Computed values

| crystal | symmetry | system | method | remark | result | measured |
|---|---|---|---|---|---|---|
| Fe5Cr2Li5O12 | C2, No. 5 | - | PBE+U | - | highest spin moment of any atom 4.280 μB | - |
| SrLa2FeO6 | R-3 | - | PBEsol | - | highest spin moment of any atom 1.744 μB | - |
| beta-CrPO4 | Cmcm | - | r2SCAN | not the ground state | highest spin moment of any atom 2.862 μB | ordered moment 2.5 μB (β, CrVO4 type, for Cr, neutron diffraction) |
| Ni7Hf4Ge6 | Im-3m, No. 229 | - | PBE | - | highest spin moment of any atom 0.000 μB | - |
| Ti3FeBi5O15 | Cm, No. 8 | - | r2SCAN | - | highest spin moment of any atom 4.160 μB | - |
| Li2Mn3AlO8 | P2/c | - | PBE+U | - | highest spin moment of any atom 3.900 μB | - |
| Li4Mn4PAs3 | P4mm | - | PBE | - | highest spin moment of any atom 2.876 μB | - |
| CrNbO4 | I-4m2 | - | r²SCAN+rVV10 | - | highest spin moment of any atom 2.850 μB | - |
| PbZrMn2O6 | R3, No. 146 | - | LDA | - | highest spin moment of any atom 4.398 μB | - |
| Ruddlesden–Popper Co2Sr3O5Cl2 | - | (001) plane strained biaxially by -2% | PBEsol | doubtful | highest spin moment of any atom 1.112 μB | - |
| cerium hexaboride | Pm-3m, No. 221 | - | PBEsol | - | highest spin moment of any atom 0.512 μB | ordered moment 0.7 μB (CaB6 type, for Ce, 1.3 K) |
| Mn2SeTe | P2/m | -1.5% uniaxial strain along [001] | r2SCAN | - | highest spin moment of any atom 4.368 μB; elastic strain energy 1.679 meV/atom; uniaxial stress (tension positive) -1.672 GPa | - |
| chromium sulfide bromide | Pmmn, No. 59 | -0.8% uniaxial deformation along [001] | LDA (VWN) | - | highest spin moment of any atom 2.777 μB | CrSBr (Pmmn): ordered moment 3.09 μB (for Cr, at 1.8 K, by neutron diffraction, on a powder) |
| spinel zinc ferrite | Fd-3m, No. 227 | FM state | r2SCAN | doubtful | highest spin moment of any atom 4.137 μB | ZnFe2O4 (Fd-3m): ordered moment 4 μB (for Fe, 4.2 K) |
| chromium(II) orthosilicate | Fddd, No. 70 | +3% uniaxial deformation along [001] | PBE+U | - | highest spin moment of any atom 3.644 μB | - |
| Ir3VO8 | Cmmm | - | PBE | doubtful | highest spin moment of any atom 0.788 μB | - |
| B2 CoHf | Pm-3m, No. 221 | - | PBE | not the ground state; doubtful | highest spin moment of any atom 0.855 μB | - |
| triphylite (LFP) | - | - | LDA+U | not the ground state | highest spin moment of any atom 3.612 μB | ordered moment 3.93 μB (olivine, single crystal, for Fe, 10 K, single-crystal neutron diffraction) |
| vanadium dioxide(B) | C2/m, No. 12 | (001) plane strained biaxially by +1.6% | HSEsol | - | highest spin moment of any atom 0.802 μB | - |
| Hf2TiVO8 | Pm | - | r2SCAN | - | highest spin moment of any atom 0.976 μB | - |
| Ga3VO6 | R3, No. 146 | - | PBE+U | - | highest spin moment of any atom 1.890 μB | - |
| CoPtLiF6 | Cc, No. 9 | - | PBE+U | - | highest spin moment of any atom 2.770 μB | - |
| NiCoMn2 | Pmmm, No. 47 | +2.4% (010) biaxial strain, out-of-plane dimension fixed | PBE | - | highest spin moment of any atom 2.832 μB; average in-plane stress (σ_xx + σ_yy)/2 (tensile > 0) 6.253 GPa | - |
| Mn2Sr4O7 | Cmce, No. 64 | - | PBE+U | - | highest spin moment of any atom 3.790 μB | - |